HSE06 run on BaAl2Se4 [Cccm] finished: V/N = 29 Å³ per atom
r²SCAN run on CrNiO₄ [Cmcm, #63] finished: ρ = 4.27 g/cc, energy relative to competing phases = -91 meV per atom, crystal binding energy relative to isolated atoms = 4.90 eV/atom
r2SCAN+rVV10 run on tetragonal FLaO [P4/nmm, #129] finished: V/N = 16 Å³ per atom; vs experiment: volume = 16.32 Å³/atom (diffraction)
HSE06 run on As₂Cs₃Cu₃ [R3̄m, #166] finished: V/N = 31 Å³ per atom
PBE run on B₂C₄Sc [Pmc2₁, #26] finished: ρ = 2.92 g/cc, energy relative to competing phases = 96 meV per atom, crystal binding energy relative to isolated atoms = 7.13 eV/atom, total DOS at the Fermi energy = 0.19 per eV per atom
r2SCAN+U run on CrTcO4 [I41md] (remark: the magnetic order is undecided) finished: total magnetic moment per atom = 0.2 μB/atom
HSE06 run on SiAsH [R-3] finished: theoretical band gap = 2.8 eV
HSEsol run on CdCs₂Se₄Sn [I4̄2m, #121] finished: V/N = 32 Å³ per atom
r2SCAN+rVV10 run on ordered HgSe₀.₂₅S₀.₇₅ [Pm, #6] finished: ρ = 8.09 g/cc, energy relative to competing phases = 32 meV per atom, crystal binding energy relative to isolated atoms = 2.08 eV/atom
r²SCAN run on FeINa₂O₆ [R3̄, #148] finished: ΔHf = -1.2 eV/atom
r²SCAN run on CoMnP₂Sr [P4/nmm, #129] finished: V/N = 18 Å³ per atom
HSE06 run on F₆Kr₂PTl [Fm3̄m, #225] finished: theoretical band gap = 7.8 eV
r²SCAN run on GdNi2 [Fd-3m] finished: shear modulus = 49 GPa, tensile modulus = 129 GPa
PBE run on Ba₃OTl [Pm3̄m, #221] finished: total magnetic moment per atom = 0.0 μB/atom
a study of an altermagnet's splitting in HSE06 (with r2SCAN+rVV10's k-mesh correction) run on KOsWO6 [Ima2] finished: average altermagnetic spin splitting (HSE06) = 0.015 eV
r²SCAN run on InO₄Ta [C2/c, #15] finished: total magnetic moment per atom = 0.0 μB/atom
r²SCAN run on Al₃FeYb₂ [R3̄m, #166] finished: theoretical band gap = 0.0 eV
r2SCAN with spin-orbit coupling run on AgKTe [P4/nmm, #129], temperature: 300, doping: 20 finished: n-type conductivity mass at 300 K and a doping level of 10²⁰ cm⁻³ = 0.27 m_0, maximum n-type power factor at 300 K (τ = 10 fs) = 1.6 μW/(cm K²), maximum n-type power factor along the best axis at 300 K (τ = 10 fs) = 1.7 μW/(cm K²), p-type conductivity mass at 300 K and a doping level of 10²⁰ cm⁻³ = 0.69 m_0, maximum p-type power factor at 300 K (τ = 10 fs) = 5.7 μW/(cm K²), best-axis power factor S²σ at optimal hole doping at 300 K for a relaxation time of 10 fs = 8.5 μW/(cm K²)
r²SCAN run on α′H-Ca2SiO4 [Pnma] finished: V/N = 13 Å³ per atom; vs experiment: volume = 13.81 Å³/atom (diffraction)
r2SCAN+rVV10 run on F₆RbSb [R3̄, #148] finished: theoretical smallest direct gap = 6.31 eV
r2SCAN+U run on Cl₆TiV [R3, #146] finished: ρ = 2.78 g/cc, energy relative to competing phases = 50 meV per atom
PBE run on AlCuF₆ [R32, #155] finished: total magnetic moment per atom = 0.0 μB/atom
HSE06 run on F₄MnTl [C2/c, #15] finished: theoretical smallest direct gap = 3.64 eV
r2SCAN+D4 run on 3R-MoS₂ [R3m, #160] finished: theoretical smallest direct gap = 1.78 eV
r²SCAN run on AsLu₂O₂ [I4/mmm, #139], no spin finished: bulk elastic modulus = 88 GPa
r2SCAN+U run on FePt2AuO6 [Cmmm] finished: ρ = 10.52 g/cc
r2SCAN+U run on FFeO₃V [Cc, #9] finished: largest local moment = 3.88 Bohr magnetons, Js = 0.00 T, energetic preference for ferromagnetism over the lowest-lying alternative ordering = -78 meV per magnetic atom
r²SCAN run on Eu₂F₇La [Imm2, #44] (remark: the magnetic order is undecided) finished: total magnetic moment per atom = 1.4 μB/atom
HSE06 run on Ag₄Na₂S₃ [C2/m, #12] finished: theoretical smallest direct gap = 0.64 eV
r2SCAN+U+rVV10 run on F₄SW [Pca2₁, #29] finished: ΔHf = -2.2 eV/atom
r²SCAN run on marcasite-type As₂Ru [Pnnm, #58] finished: total magnetic moment per atom = 0.0 μB/atom
HSEsol run on chalcopyrite CaGeN₂ finished: ΔHf = -0.8 eV/atom